Simulation summary

formula & space group & case & functional & remark & result & experiment \\
\hline
BaSc$_2$HfO$_6$ & #155 & - & r²SCAN+rVV10 & - & theoretical electronic band gap 3.30 eV & - \\
RuCo$_3$Si$_8$ & #166 & under uniaxial strain of +2.4% in the [1$\bar{1}$00] direction & PET-OMat-S (machine-learned potential) & - & strain energy per atom 2.943 meV/atom; uniaxial stress (+ tensile, − compressive) 2.835 GPa & - \\
WMoMnB$_2$ & #65 & -1.5% (001) biaxial strain & DFT (PBEsol) & - & density of states within about 0.2 eV of the Fermi energy 0.527 states/eV per atom; spin polarization near E$_F$ 15.90 %; maximum site-projected spin moment 1.733 Bohr magnetons; strain energy per atom 8.021 meV/atom; mean in-plane stress σ$_∥$ (positive = tensile) -8.156 GPa & - \\
Pb$_2$ZrGeO$_6$ & #38 & -1.2% (100) biaxial strain & DFT (PBEsol) & - & average volume per atom 13.3 Å3/atom & - \\
MgCl2 & I-42d & - & DFT (PBE) & - & c$_{33}$ 8.95 GPa; c$_{44}$ 3.62 GPa; Hill-averaged Poisson ratio 0.233; isotropic aggregate V$_P$ 2.183 km/s; v$_t$ (polycrystal) 1.288 km/s; θ$_D$ from elastic constants 132.3 K & - \\
Mg$_2$SnBr$_6$ & - & two-dimensional (2D) nanosheet & DFT (PBE) & - & ionization potential 6.42 eV & - \\
TbFeIn2Al2 & Cmcm & - & DFT (PBE) & - & ΔH$_f$ -0.33 eV/atom & - \\
Ag2Al2SeS3 & C2 & -1.5% biaxial strain in the (001) plane & DFT-LDA & - & theoretical electronic band gap 1.57 eV & - \\
GaAlPSb & #160 & - & DFT (PBE) & - & lattice parameter a 4.133 Å; lattice constant c 20.38 Å; mass per unit volume 4.121 g/cm3; ⟨d$_{NN}$⟩ 2.467 Å; minimum first-shell distance around Sb 2.598 Å; d$_{max}$ from Sb to its first coordination shell 2.692 Å & - \\
PbGe & I-4m2 & - & PET-MAD-S 1.6 (machine-learned potential) & - & average volume per atom 26.0 Å3/atom & - \\
K$_2$VCS & #187 & - & BLYP & - & lowest zone-centre optic mode frequency (negative when imaginary) -29.80 cm⁻¹ & - \\
Li$_2$TaNbO$_6$ & #146 & - & DFT (PBE) & - & theoretical direct band gap 4.160 eV & - \\
Au2BiSbSe4 & Cc & on the lattice of Au2BiSbS4 & PBE+D4 & - & harmonic mean of the directional hole effective masses 0.725 m0 & - \\
Mg4S2SeTe & Imma & Imma order with 46% unlike pairs & PET-OMat-S (machine-learned potential) & - & ΔE relative to the Cmmm configuration -23.83 meV/atom & - \\
Zr$_2$Si$_4$C$_3$Ge$_3$ & #156 & - & PET-OMAD-S (machine-learned potential) & - & average volume per atom 17.4 Å3/atom & - \\
TaW$_4$Mo$_3$ & #65 & under uniaxial strain of +2% in the [010] direction & PET-OMat-S (machine-learned potential) & - & average volume per atom 16.4 Å3/atom & - \\
Cd$_2$ZnCl$_6$ & #164 & +4.5% axial strain along [11$\bar{2}$0] at fixed cross-section & DFT (PBE) & - & average electron effective mass 0.85 m0 & - \\
InLi$_7$O$_4$ & #47 & - & DFT (PBEsol) & - & density of states within about 0.4 eV of the Fermi energy 0.231 states/eV per atom & - \\
K$_4$SrSe$_2$F$_2$ & #123 & under uniaxial strain of -1.2% in the [001] direction & SevenNet-l3i5+D3(BJ) (machine-learned potential) & - & strain energy per atom 0.167 meV/atom; uniaxial stress (+ tensile, − compressive) -0.109 GPa & - \\
IrCoNi2Si4 & Pm & +1.2% biaxial strain in the (001) plane & SCAN & - & theoretical electronic band gap 0.00 eV & - \\
Al$_2$PAs & #156 & -3% (11$\bar{2}$0) biaxial strain & DFT (PBEsol) & - & harmonic mean of the directional hole effective masses 0.373 m0; strain energy per atom 18.82 meV/atom; mean in-plane stress σ$_∥$ (positive = tensile) -4.526 GPa & - \\
Mo$_3$C$_2$P & #155 & +2% (0001) biaxial strain & DFT (PBE) & - & (0001) out-of-plane strain -1.104 % & - \\
HgZn5Te6 & Cm & - & r2SCAN meta-GGA & - & average volume per atom 29.6 Å3/atom & - \\
Pb2HfRuO6 & I4/m & -2.4% biaxial strain in the (110) plane & DFT (PBE) & - & density of states within about 0.2 eV of the Fermi energy 0.285 states/eV per atom; spin polarization near E$_F$ -88.30 %; maximum site-projected spin moment 1.400 Bohr magnetons & - \\
ScTaO$_4$ & #36 & - & DFT (PBE) & - & lattice parameter a 3.751 Å; b-axis lattice constant 15.92 Å; lattice constant c 5.264 Å; mass per unit volume 6.127 g/cm3; ⟨d$_{NN}$⟩ 1.970 Å & - \\
H$_4$MgZnO$_4$ & #12 & +1.5% axial strain along [010] at fixed cross-section & HSE06@PBE & - & theoretical direct band gap 5.326 eV & - \\
rutile-type ZnF$_2$ & - & under uniaxial strain of +1.5% in the [001] direction & DFT (PBE) & doubtful & harmonic mean of the directional hole effective masses 3.526 m0 & - \\
Eu$_2$Nd$_3$Hg$_3$ & #193 & - & PBE+U & - & ΔH$_f$ -0.29 eV/atom & - \\
AgCoPdSn & #6 & - & PET-OMat-S (machine-learned potential) & without LO-TO splitting & maximum zone-center phonon frequency (no LO-TO splitting) 199 cm⁻¹ & - \\
AlB2-type WB$_2$ & #191 & - & DFT-LDA & - & density of states within about 0.2 eV of the Fermi energy 0.448 states/eV per atom; mean Fermi velocity ⟨v$_F$⟩ 7.521 10⁵ m/s; Hill shear modulus 170.9 GPa; E$_{Hill}$ 441.9 GPa; c$_{11}$ 659.4 GPa; c$_{12}$ 163.2 GPa & - \\
MnCoNi6 & P4/mmm & - & DFT (PBE) & doubtful: it includes the strain energy of another functional's geometry & ΔH$_f$ -0.03 eV/atom & - \\
cubic GeTe & - & - & DFT (PBEsol) & - & average volume per atom 25.8 Å3/atom & volume = 26.81 Å³/atom (diffraction) \\